First-principles data

## PtSi2C2Sn (Imm2), -1% uniaxial strain along [100]
DFT (PBE) results
unit-cell edge length a: 3.044 Å
unit-cell edge length b: 3.221 Å
cell parameter along the c axis: 17.46 Å
calculated density: 7.644 g cm⁻³
mean nearest-neighbor separation: 2.004 Å
distance from platinum to the closest atom in its first coordination shell: 2.385 Å

## Li4AgInGe2 (R-3m)
LDA (VWN) results
near-Fermi-level density of states (DOS, window half-width ≈ 0.2 eV): 0.320 states/eV per atom

## SiGe3 (Cmcm)
DFT (PBE) results
remark: doubtful: the gap is so narrow that the bands may be inverted
directional harmonic mean hole mass ⟨1/m_h*⟩⁻¹: 0.100 m_0

## strontium titanium oxide (R3m)
DFT (PBEsol) results
average volume per atom: 11.8 Å3/atom
observed: SrTiO3 (Pm-3m): volume = 11.91 Å³/atom (diffraction)

## carborundum (P-6m2), under uniaxial strain of +2% in the [1-100] direction
r2SCAN+rVV10 results
remark: doubtful
directional harmonic mean hole mass ⟨1/m_h*⟩⁻¹: 0.749 m_0
observed: unstrained SiC (α, hexagonal, P63mc): hole mass = 1 m_e

## Ir2Ag3Cu11 (P3m1)
PW91 results
calculated bandgap energy: 0.00 eV

## MgAl2ZrO6 (P4/mmm)
SCAN results
remark: doubtful
directional harmonic mean hole mass ⟨1/m_h*⟩⁻¹: 1.630 m_0

## zinc-blende InSb (F-43m)
PBE+D3(BJ) results
bulk modulus: 41 GPa
observed: bulk modulus = 45.6 GPa (zincblende, ultrasonic)